{"formula": "GeCu2O4", "sg": "Fddd", "xc": "DFT (PBEsol)", "remark": "not the ground state", "computed HOMO-LUMO gap [eV]": 0.000}
{"formula": "DyOs2Si2 (dysprosium osmium silicide)", "sg": "I4/mmm", "xc": "MS0", "DOS near E_F (about ±0.4 eV) [states/eV per atom]": 1.079, "spin polarization ratio near the Fermi energy [%]": -45.88, "maximum atom-resolved spin moment [μ_B]": 4.522}
{"formula": "full-Heusler MnCo2Si", "case": "Au dopant on a Mn site (Au_{Mn}), substituted fraction x = 1/8", "xc": "r2SCAN meta-GGA", "DOS near E_F (about ±0.4 eV) [states/eV per atom]": 0.293, "total spin magnetic moment of the cell [μ_B]": 40, "maximum atom-resolved spin moment [μ_B]": 3.273}
{"formula": "Sc2W2C3 (scandium tungsten carbide)", "sg": "C2/m", "case": "(001) surface plane, 5.2 Å thick layer", "xc": "r2SCAN+SOC", "DOS near E_F (about ±0.2 eV) [states/eV per atom]": 0.556}
{"formula": "CdSiP2", "sg": "I-42d", "case": "Gd dopant on a Cd site (Gd_{Cd}), substituted fraction x = 1/8", "xc": "DFT (PBEsol)", "substitutional energy [eV]": -0.46}
{"formula": "BaAgBiTe3 (barium silver bismuth telluride)", "sg": "P2_1/m", "xc": "PET-OMat-S+D3(BJ) (machine-learned potential)", "enthalpy of formation [eV per atom]": -0.70}
{"formula": "Y-Au-Ag-In compound YAuAgIn", "case": "slab model of the (110) surface, ca. 10 Å thick, outermost silver exchanged for copper", "xc": "vdW-DF-C09", "electron work function [eV]": 3.49}
{"formula": "CdHgSTe", "sg": "P3m1", "case": "neutral Cd-on-Te antisite (Cd_{Te}) (site 3 of 3), cell size N_atoms = 36", "xc": "OFR2", "total spin magnetic moment of the cell [μ_B]": 0.007, "maximum atom-resolved spin moment [μ_B]": 0.000}
{"formula": "L12-ordered Fe3Pt", "case": "Au dopant on a Pt site (Au_{Pt}), substituted fraction x = 1/8", "xc": "r2SCAN meta-GGA", "substitutional energy [eV]": 0.99}
{"formula": "Pd2AuSnSb (palladium gold tin antimonide)", "sg": "P3m1", "case": "neutral Au-on-Sb antisite (Au_{Sb}), cell size N_atoms = 30", "xc": "r2SCAN meta-GGA", "DOS near E_F (about ±0.4 eV) [states/eV per atom]": 0.335}
{"formula": "Sc2BiSbO8", "sg": "Immm", "xc": "mTASK", "directional harmonic mean hole mass ⟨1/m_h*⟩⁻¹ [m0]": 1.706}
{"formula": "chalcopyrite ZnGeAs2", "case": "Mn dopant on a Ge site (Mn_{Ge}), substituted fraction x = 1/8", "xc": "MVS", "total spin magnetic moment of the cell [μ_B]": 3.013, "maximum atom-resolved spin moment [μ_B]": 3.878}
{"formula": "Cs4AuHCl2", "sg": "P2/m", "case": "Br substituting for Cl (site 1 of 2), 1 in 8", "xc": "r2SCAN+D4", "substitutional energy [eV]": 0.24}
{"formula": "CdI2-type SiS2", "sg": "P-3m1", "case": "2D sheet, 2 monolayers", "xc": "HISS", "computed minimum direct energy gap [eV]": 3.378, "directional harmonic mean hole mass ⟨1/m_h*⟩⁻¹ [m0]": 0.311}
{"formula": "Ba-Ag compound BaAg", "sg": "Pnma", "case": "(010) surface plane, 4.9 Å thick layer", "xc": "DFT (PBEsol)", "computed E_gap [eV]": 0.00}
{"formula": "U2Ni2In", "sg": "P4/mbm", "case": "Al substituting for In, 1 in 6", "xc": "r2SCAN meta-GGA", "remark": "doubtful: it includes the strain energy of another functional's geometry", "substitutional energy [eV]": -0.25}
{"formula": "InAl3P3As", "sg": "Pmm2", "case": "neutral P-on-As antisite (P_{As}), 64-atom cell, chemical potentials of the pure elements", "xc": "vdW-DF3-opt2", "remark": "doubtful: it includes the strain energy of another functional's geometry", "formation enthalpy [eV]": -0.25}
{"formula": "Rb2NaHgF6 (rubidium sodium mercury fluoride)", "sg": "Fm-3m", "case": "Ag dopant on a Hg site (Ag_{Hg}), substituted fraction x = 1/4", "xc": "DFT (PBEsol)", "remark": "doubtful: the average over energy may be far from the value at the Fermi level itself, and can even change the other way", "DOS near E_F (about ±0.4 eV) [states/eV per atom]": 0.495}
{"formula": "La2Cu4As2P", "sg": "C222_1", "xc": "HSE06 hybrid DFT", "computed E_gap [eV]": 0.00}
{"formula": "Ca2MnSbO6", "sg": "P2_1/m", "xc": "DFT-LDA", "remark": "not the ground state", "maximum atom-resolved spin moment [μ_B]": 3.797}
{"formula": "CdHg3Te4 (cadmium mercury telluride)", "sg": "R3m", "case": "(11-20) surface plane, 11.5 Å thick layer", "xc": "DFT (PBEsol)", "surface energy γ [J/m2]": 0.20}
{"formula": "Sr3Cr2O8 (strontium chromium oxide)", "sg": "R-3m", "xc": "r2SCAN meta-GGA", "a [angstrom]": 5.554, "c-axis lattice parameter [angstrom]": 20.18, "experimental value": "a = 5.572, c = 20.172 Å (trigonal R-3m, 300 K, powder XRD)"}
{"formula": "Ca-Pt-Pd-Al compound Ca2PtPd3Al4", "sg": "P-4m2", "case": "neutral Pt-on-Pd antisite (Pt_{Pd}) (5-fold site), 30-atom cell, chemical potentials of the pure elements", "xc": "MACE-MPA-0 (machine-learned potential)", "formation enthalpy [eV]": -0.77}
{"formula": "layered hexagonal MgMoN2", "case": "Na dopant on a Mg site (Na_{Mg}), substituted fraction x = 1/8", "xc": "MACE-MPA-0 (machine-learned potential)", "substitutional energy [eV]": 1.76}